Computed values

At the hybrid DFT (HSE06) level, monoclinic CsGaCl4 in Cc shows a computed Eg (direct) of 5.81 eV.
According to hybrid DFT (HSE06), tetragonal Cs2HgF4 in I4/mmm has a computed Eg (direct) of 5.25 eV, a theoretical density of 5.62 g/cm³ and an energy above the convex hull of competing phases of -10 meV/atom.
At the r2SCAN+D4 level, monoclinic C2H5NCl in C2/m shows a computed Eg (direct) of 1.75 eV.
According to hybrid DFT (HSE06), tetragonal HgO in I41/acd has a computed Eg (direct) of 2.76 eV.
At the DFT (r2SCAN) level, tetragonal ZrOSe in P4/nmm shows a computed Eg (direct) of 1.01 eV.
According to r2SCAN+U, monoclinic Fe2F5 in C2 has a computed Eg (direct) of 0.87 eV.
At the hybrid DFT (HSE06) level, LaSbOSe2 in P21/m shows a computed Eg (direct) of 0.28 eV and a theoretical density of 5.78 g/cm³. In the lab, LaSbOSe2 (P4/nmm) shows a band gap of 1.0 eV (powder, diffuse reflectance).
According to r2SCAN+rVV10, trigonal CaCu2S2 in P-3m1 has a computed Eg (direct) of 1.64 eV.
At the hybrid DFT (HSE06) level, cubic Rb3BiCl6 in Fm-3m shows a computed Eg (direct) of 4.93 eV.
According to hybrid DFT (HSE06), K7As3 in P63/mmc has a computed Eg (direct) of 0.34 eV, a theoretical density of 2.34 g/cm³ and an energy above the convex hull of competing phases of 15 meV/atom.
At the DFT (r2SCAN) level, tetragonal LiLuO2 in I41/amd shows a computed Eg (direct) of 4.62 eV.
According to hybrid DFT (HSE06), trigonal Na2CeF6 in P321 has a computed Eg (direct) of 4.49 eV.
At the hybrid DFT (HSE06) level, rhombohedral Li7N2F in R-3m shows a computed Eg (direct) of 1.94 eV and a theoretical density of 1.55 g/cm³.
According to r2SCAN+U, rhombohedral PbMoF6 in R-3 has a computed Eg (direct) of 1.84 eV.
At the hybrid DFT (HSE06) level, trigonal NiFe2SnS6 in P-3m1 shows a computed Eg (direct) of 1.18 eV.
According to DFT (r2SCAN), rhombohedral SbSI in R3 has a computed Eg (direct) of 2.01 eV. When SbSI (phase not stated) is measured, the smallest direct gap is 2.03 eV (thermoabsorption).